Simulation summary

1. MnFeCo3Ni3 in P4mm, #99: GGA-PBEsol unit cell dimension a 3.487 Å, c lattice constant 6.977 Å, density 9.073 g/cm3, nearest-neighbor distance averaged over all atoms 2.450 Å
2. Zn3SSe2 in Cmc21, #36: GLLB-SC calculated band gap E_g 2.8 eV
3. Al8P7Sb in Cm: GFN1-xTB (tight binding) (remark: without LO-TO splitting) ω_max(Γ) 434 cm^-1
4. ordered CdS0.5Te0.5 in P-4m2, #115: PET-OMat-S (machine-learned potential) polycrystalline shear modulus in the Voigt-Reuss-Hill approximation 14.95 GPa, Hill Young's modulus E_H 40.18 GPa, elastic stiffness c11 69.34 GPa, elastic stiffness c12 23.93 GPa, elastic stiffness c13 36.12 GPa, elastic stiffness c33 54.57 GPa
5. hexagonal GeO2, ε_biax = +3% in the (0001) plane: GGA-PBEsol strain perpendicular to the (0001) plane -1.389 %
6. ordered Sn0.5Si0.5O2 in P2, #3, ε_biax = +1% in the (001) plane: GGA-PBEsol E_strained − E_unstrained 0.151 meV per atom, average in-plane stress (tensile positive) 0.478 GPa
7. ordered Mg0.25Cd0.25Zn0.5Te in Cm, #8, ε_biax = +0.75% in the (001) plane: HSE06@PBE calculated E_g^dir 1.977 eV
8. In2AsSb in P-4m2: PBEsol+D3(BJ)+SOC (remark: doubtful) elastic stiffness c44 28.76 GPa, Poisson's ratio (Voigt–Reuss–Hill average) 0.317, empirical-model Hv 3.329 GPa, polycrystalline P-wave velocity 3.756 km s⁻¹, S-wave velocity of the polycrystalline material 1.943 km s⁻¹, Debye temperature Θ_D from the average sound velocity 207.7 K
9. TiSiO4 in R-3m, #166: GGA-PBE E_f -2.9 eV atom⁻¹
10. CsCuBr3 in C2221, #20: MACE-MPA-0 (machine-learned potential) cell volume per atom 34 Å³/atom; vs lab value: volume 30.98 Å³/atom (diffraction)
11. VN in F-43m, #216: DFT-LDA calculated band gap E_g 0.0 eV; vs lab value: VN (NaCl type, Fm-3m): band gap 0 eV (a metal, no gap)
12. ZrGe2SiO8 in C2, #5: GGA-PBE calculated E_g^dir 4.230 eV